Calculated properties

Compound & Space group & Functional & Cell volume per atom [A^3/atom] & experimental value \\
\hline
Cu2ZnMn3O8 & P4332 & r²SCAN+rVV10 & 10.0 & - \\
TaSn & Pmm2, orthorhombic & r²SCAN & 21.6 & - \\
Ga$_2$Sn$_2$O$_5$ & P2$_1$/c, monoclinic & r²SCAN & 13.7 & - \\
triclinic Ag₂ScRuO₅ & P1̄ & r²SCAN & 14.2 & - \\
Li6TiSi & P4/mbm & r²SCAN & 19.5 & - \\
Cr$_3$WN$_4$ & P$\bar{6}$m2, hexagonal & r²SCAN & 9.0 & - \\
ZrNb$_3$Fe$_8$ & P$\bar{3}$m1, trigonal & r²SCAN & 14.0 & - \\
SmCrO3 & Pnma & r²SCAN & 11.3 & SmCrO3 (Pm-3m): volume = 11.50 Å³/atom (diffraction) \\
Y$_3$WN$_5$ & R$\bar{3}$m, rhombohedral & r²SCAN & 14.4 & - \\
LaTa5N4 & Pmmm & r²SCAN & 13.7 & - \\
Sr$_2$GeO$_3$ & P1, triclinic & r²SCAN & 17.4 & - \\
TiNb & Pm$\bar{3}$m, cubic & r²SCAN & 17.7 & - \\
LiCuPO$_4$ & Pnma, orthorhombic & HSE & 10.1 & - \\
Zr$_2$FeSi$_2$ & P4/mbm, tetragonal & r²SCAN & 16.5 & - \\
SrAg$_3$GaSe$_4$ & P$\bar{4}$2m, tetragonal & r²SCAN & 23.7 & - \\
ZnW$_2$O$_5$ & Cmmm, orthorhombic & r²SCAN & 12.1 & - \\
Li$_2$ZnGe & F$\bar{4}$3m, cubic & r²SCAN & 14.2 & volume = 14.28 Å³/atom (diffraction) \\
Si$_3$BN$_5$ & P$\bar{3}$, trigonal & r²SCAN & 10.2 & - \\
TaRh$_3$Ge$_3$ & P1, triclinic & r²SCAN & 16.2 & - \\
NiAuTe & P1, triclinic & r²SCAN+rVV10 & 18.6 & - \\
GaHfSbO$_6$ & P$\bar{3}$1c, trigonal & r²SCAN+rVV10 & 11.2 & - \\
Hf$_6$O$_{12}$(O$_2$) & P$\bar{1}$, triclinic & r²SCAN+rVV10 & 11.9 & - \\
Sr$_3$NiZn$_2$Sb$_4$ & Cm, monoclinic & r²SCAN & 27.2 & - \\
Ca$_3$RuO$_5$ & P2$_1$, monoclinic & r²SCAN & 13.4 & - \\
MnP-type WP & Pnma & r²SCAN+rVV10 & 14.4 & volume = 14.39 Å³/atom (diffraction) \\
Bi2IrVTe6 & P-1 & r²SCAN+rVV10 & 30.4 & - \\
Bi$_2$Sn$_3$Te$_6$ & R$\bar{3}$m, rhombohedral & r²SCAN+rVV10 & 33.6 & - \\
Ni2ZnAs2 & R3m & r²SCAN+rVV10 & 14.7 & - \\
CaY$_2$HfSe$_6$ & R$\bar{3}$m, rhombohedral & r²SCAN & 28.3 & - \\
GaSi2 & Imm2 & r²SCAN & 20.1 & - \\
K$_3$TlSc$_2$S$_6$ & C2/m, monoclinic & HSE & 23.8 & - \\
NiPd$_2$ & I4/mmm, tetragonal & r²SCAN & 13.6 & - \\